{"compound": "tetragonal CSi4", "space_group": "#141", "method": "PBEsol", "atomic volume [Å³/atom]": 15.6}
{"compound": "tetragonal Y6Cu2ZnAg3", "space_group": "#107", "method": "r²SCAN", "atomic volume [Å³/atom]": 22.6}
{"compound": "cubic NbO", "space_group": "#221", "system": "uniaxially strained by +1.5% along [111]", "method": "PET-OMAD-S (machine-learned potential)", "atomic volume [Å³/atom]": 12.3, "expt.": "unstrained NbO (Pm-3m): volume = 12.44 Å³/atom (diffraction)"}
{"compound": "rhombohedral Ag3CuF8", "space_group": "#166", "method": "vdW-DF2", "atomic volume [Å³/atom]": 13.7}
{"compound": "rhombohedral CuAgIrBr6", "space_group": "#146", "system": "(0001) biaxial strain, ε = +2.4%", "method": "r2SCAN+D3(BJ)-ATM", "atomic volume [Å³/atom]": 26.0}
{"compound": "MgHf2N", "space_group": "R3m", "method": "PBEsol", "atomic volume [Å³/atom]": 16.9}
{"compound": "MgMnTeO6", "space_group": "P312", "system": "at 2 GPa", "method": "PBEsol", "remark": "not the ground state", "atomic volume [Å³/atom]": 10.6}
{"compound": "orthorhombic NbV2P", "space_group": "#63", "system": "(001) biaxial strain, ε = -2%", "method": "PET-OMat-S (machine-learned potential)", "atomic volume [Å³/atom]": 13.9}
{"compound": "Ca10N4SeS3", "space_group": "P1", "method": "PBEsol", "atomic volume [Å³/atom]": 20.4}
{"compound": "Mg2Cd3S3Se2", "space_group": "R3m", "method": "HSE06", "atomic volume [Å³/atom]": 25.7}
{"compound": "cubic Ti6PtIn", "space_group": "#200", "method": "rev-vdW-DF2", "atomic volume [Å³/atom]": 16.7}
{"compound": "monoclinic Cd4Hg2SeTe5", "space_group": "#8", "system": "under 3 GPa pressure", "method": "r²SCAN", "atomic volume [Å³/atom]": 32.2}
{"compound": "cubic WIrCoCu", "space_group": "#216", "system": "under 2 GPa pressure", "method": "PBEsol", "atomic volume [Å³/atom]": 12.9}
{"compound": "TaSnSi6C4Ge4", "space_group": "Amm2", "method": "r²SCAN", "atomic volume [Å³/atom]": 15.8}
{"compound": "HfNbCGe", "space_group": "P-3m1", "method": "r²SCAN", "atomic volume [Å³/atom]": 15.0}
{"compound": "cubic AsSb", "space_group": "#225", "method": "r2SCAN+D3(BJ)", "atomic volume [Å³/atom]": 23.9, "expt.": "AsSb (R-3m): volume = 25.35 Å³/atom (diffraction)"}